## ordered In0.6Al0.4N (R-3m)
HSE06 results
calculated largest energy gap near the Fermi level: 2.573 eV
calculated HOMO-LUMO gap: 2.573 eV
measured: In0.6Al0.4N (alloy, P63mc): optical gap = 2.3 eV (film, 298 K, apparent gap, high residual carrier concentration, optical transmittance)

## NbGaF6 (P312)
HISS results
calculated largest energy gap near the Fermi level: 4.597 eV
calculated HOMO-LUMO gap: 4.597 eV

## pyrochlore In2Si2O7, Se on the In site, 1 in 8
HSE06 results
calculated largest energy gap near the Fermi level: 2.140 eV
calculated HOMO-LUMO gap: 2.140 eV
M_tot per cell: 1 μ_B
maximum local spin moment: 0.286 μ_B

## ordered ZnS0.5Se0.5 (Cm), neutral missing Se atom (site 1 of 3), 36-atom cell
rSCAN results
calculated largest energy gap near the Fermi level: 1.795 eV
calculated HOMO-LUMO gap: 1.795 eV

## Ga3Al2N2P3 (Cm)
HSE06 results
calculated largest energy gap near the Fermi level: 0.917 eV
calculated HOMO-LUMO gap: 0.917 eV

## tetragonal SrTiO3 (I4/mcm), H substituting for O (6-fold site), 1 in 24
HISS results
calculated largest energy gap near the Fermi level: 3.891 eV
calculated HOMO-LUMO gap: 0.000 eV
measured: SrTiO3 (perovskite, I4/mcm): band gap = 3.25 eV (single crystal, 8 K, time-gated photoluminescence)

## CsTaP2O8 (C2/m)
HSE06 results
calculated largest energy gap near the Fermi level: 5.114 eV
calculated HOMO-LUMO gap: 5.114 eV

## Ag3AsO4 (R3c)
HSE06 results
calculated largest energy gap near the Fermi level: 1.488 eV
calculated HOMO-LUMO gap: 1.488 eV
measured: Ag3AsO4 (P-43n): band gap = 1.6 eV (powder)

## In2GaAl5As8 (Pm)
PBEsol results
calculated largest energy gap near the Fermi level: 0.851 eV
calculated HOMO-LUMO gap: 0.851 eV

## HfSnO4 (Pmmm), neutral O vacancy (next to 1 Hf and 2 Sn), 24-atom cell
DD-RSH-CAM results
calculated largest energy gap near the Fermi level: 2.527 eV
calculated HOMO-LUMO gap: 2.527 eV

## GaAl5P6 (R3), Ni on the Al site (site 2 of 3), 1 in 20
r²SCAN results
calculated largest energy gap near the Fermi level: 1.416 eV
calculated HOMO-LUMO gap: 0.341 eV

## melilite-type Sr2ZnGe2OS6, Bi on the S site (next to 1 Ge), 1 in 12
DD-r2SCANH results
remark: doubtful: a hybrid seldom loses a moment, so this one has probably kept a false state from its start
calculated largest energy gap near the Fermi level: 0.993 eV
calculated HOMO-LUMO gap: 0.000 eV
M_tot per cell: 0.000 μ_B
maximum local spin moment: 0.000 μ_B
measured: undoped Sr2ZnGe2OS6 (tetragonal, P-421m): band gap = 3.73 eV